DFT results

compound  symmetry  case  experiment  theory  result
CrB-type VB  Cmcm  +1.5% biaxial strain in the (001) plane  VB (Cmcm): a = 3.059, b = 8.046, c = 2.971 Å (polycrystal, X-ray diffraction, on the paper's own axes); unstrained VB (orthorhombic, Cmcm): density 5.6 g/cm³ (theoretical density)  DFT-PBE  lattice constant a 3.091 Å; lattice constant b 8.156 Å; lattice constant c 2.951 Å; density 5.513 g/cm³; mean distance to the nearest neighbour 2.017 Å; shortest distance from V to its first shell of neighbours 2.247 Å
YSc2In2N5  R-3m  -  -  DFT-PBE  lattice constant a 3.331 Å; lattice constant c 39.83 Å; density 6.228 g/cm³; mean distance to the nearest neighbour 2.324 Å; shortest distance from N to its first shell of neighbours 2.282 Å; longest distance from N to its first shell of neighbours 2.369 Å
cubic InN  F-43m, No. 216  biaxially strained by +3% in the (111) plane  unstrained InN (3C, F-43m): a = 4.98 Å (298 K); unstrained InN (cubic, F-43m): density 6.97 g/cm³ (X-ray)  DFT-PBE  lattice constant a 5.111 Å; density 6.419 g/cm³; mean distance to the nearest neighbour 2.189 Å; shortest distance from In to its first shell of neighbours 2.189 Å; longest distance from In to its first shell of neighbours 2.222 Å; strain normal to the (111) plane -1.779 %
TaSiC2  P3m1  -  -  DFT-PBE  lattice constant a 3.217 Å; lattice constant c 16.66 Å; density 7.776 g/cm³; mean distance to the nearest neighbour 1.969 Å; shortest distance from Si to its first shell of neighbours 1.925 Å; longest distance from Si to its first shell of neighbours 1.972 Å